Computed values

## tetradymite-type Sb<sub>2</sub>SeTe<sub>2</sub>, +1.5% biaxial strain parallel to (0001)
PBE+D3(BJ) results
average volume per atom: 30 Å³/atom
experiment: unstrained Sb2SeTe2 (R-3m): volume 30.32 Å³/atom (302 K, diffraction)

## Fe<sub>3</sub>Sn (space group Fm-3m, #225)
DFT (r2SCAN) results
average volume per atom: 14 Å³/atom
experiment: Fe3Sn (P63/mmc): volume 13.98 Å³/atom (diffraction)

## LuTaO4 (space group P2/c), +1.5% uniaxial strain along [100]
DFT (PBE) results
remark: doubtful: this method may have relaxed the cell to another structure than the given one
average volume per atom: 13 Å³/atom
experiment: unstrained LuTaO4 (P2/c): volume 11.92 Å³/atom (diffraction)

## Sn2PbSi (space group R3m), -2% uniaxial strain along [0001]
DFT (PBEsol) results
average volume per atom: 32 Å³/atom

## ZrSi (space group Cmmm)
vdW-DF-cx results
average volume per atom: 18 Å³/atom
experiment: ZrSi (Cmcm): volume 17.49 Å³/atom (diffraction)

## ordered Cd<sub>0.5</sub>Zn<sub>0.5</sub>S (space group P3m1, #156), -0.5% biaxial strain parallel to (0001)
DFT (PBEsol) results
average volume per atom: 22 Å³/atom

## rutile F<sub>2</sub>Ni
DFT (PBE) results
remark: not the ground state
average volume per atom: 12 Å³/atom
experiment: volume 11.11 Å³/atom (diffraction)

## Fe<sub>2</sub>GaN (space group P2<sub>1</sub>, #4)
PET-OMat-S (machine-learned potential) results
average volume per atom: 11 Å³/atom

## O<sub>6</sub>Pb<sub>2</sub>TiZr (space group I4mm, #107)
DFT (PBE) results
average volume per atom: 14 Å³/atom

## SiO2 (space group P6222)
r²SCAN+D3(BJ) results
average volume per atom: 14 Å³/atom
experiment: volume 13.23 Å³/atom (diffraction)

## tetragonal perovskite O<sub>3</sub>SrZr
rigid-ion Morse (force field) results
average volume per atom: 14 Å³/atom
experiment: O3SrZr (Pnma): volume 13.79 Å³/atom (diffraction)

## AlGaPSb (space group R3m, #160), +1% biaxial strain parallel to (0001)
DFT (PBE) results
average volume per atom: 26 Å³/atom

## Ge<sub>7</sub>Pb (space group Pmm2, #25)
PET-MAD-S 1.6 (machine-learned potential) results
average volume per atom: 25 Å³/atom

## ordered Sn<sub>0.3</sub>Ge<sub>0.4</sub>Si<sub>0.3</sub> (space group R3m, #160)
DFT (PBEsol) results
average volume per atom: 25 Å³/atom

## N<sub>2</sub>VW (space group P4/mmm, #123)
DFT (PBEsol) results
average volume per atom: 9 Å³/atom

## Br<sub>2</sub>KTl (space group P-3m1, #164)
DFT (PBE) results
average volume per atom: 38 Å³/atom

## Hf<sub>2</sub>N<sub>6</sub>Ti<sub>3</sub>V (space group Cm, #8), +0.5% [001] uniaxial strain
DFT (r2SCAN) results
average volume per atom: 10 Å³/atom

## CdAsTe3 (space group C2/m), -3% biaxial strain in the (001) plane
PBE+D3(BJ) results
average volume per atom: 29 Å³/atom

## ordered W<sub>0.75</sub>Mo<sub>0.25</sub>Se<sub>2</sub> (space group Pmm2, #25), at 1.5 GPa
SevenNet-l3i5+D3(BJ) (machine-learned potential) results
average volume per atom: 19 Å³/atom

## ordered Al<sub>0.5</sub>Ga<sub>0.5</sub>As (space group P-4m2, #115), +1.6% biaxial strain parallel to (001)
DFT (PBE) results
average volume per atom: 24 Å³/atom

## AuBS<sub>2</sub> (space group I-42d, #122)
DFT (PBE) results
average volume per atom: 16 Å³/atom

## ordered In<sub>0.25</sub>Ga<sub>0.75</sub>Se (space group P3m1, #156), +1.5% [11-20] uniaxial strain
PET-OMat-S+D3(BJ) (machine-learned potential) results
average volume per atom: 26 Å³/atom

## Ba<sub>2</sub>O<sub>9</sub>SrTi<sub>3</sub> (space group Cmmm, #65), -1.2% [100] uniaxial strain
rigid-ion Morse (force field) results
average volume per atom: 13 Å³/atom

## AlC<sub>4</sub>SiTi<sub>6</sub> (space group P-6m2, #187), -2.25% biaxial strain parallel to (0001)
DFT (PBEsol) results
average volume per atom: 12 Å³/atom

## NbSi3C4 (space group P3m1)
PET-MAD-S 1.6 (machine-learned potential) results
average volume per atom: 11 Å³/atom

## CdHgSeTe (space group Pmm2, #25)
SCAN results
average volume per atom: 32 Å³/atom

## Bi<sub>4</sub>O<sub>4</sub>SeTe (space group Cmmm, #65), -1% [010] uniaxial strain
MACE-MPA-0 (machine-learned potential) results
average volume per atom: 20 Å³/atom

## Zn2SO4 (space group P2/c), -1.5% biaxial strain in the (001) plane
DFT (LDA) results
average volume per atom: 13 Å³/atom

## CdFH (space group F-43m, #216)
PBE+rVV10L results
average volume per atom: 13 Å³/atom

## Cu<sub>3</sub>Ir (space group Fm-3m, #225)
DFT (LDA) results
average volume per atom: 12 Å³/atom

## Co<sub>9</sub>Fe (space group P-6m2, #187)
EAM (force field) results
average volume per atom: 11 Å³/atom

## F<sub>4</sub>KY (space group R-3m, #166)
DFT (PBEsol) results
average volume per atom: 16 Å³/atom
experiment: F4KY (P32): volume 15.83 Å³/atom (293 K, diffraction)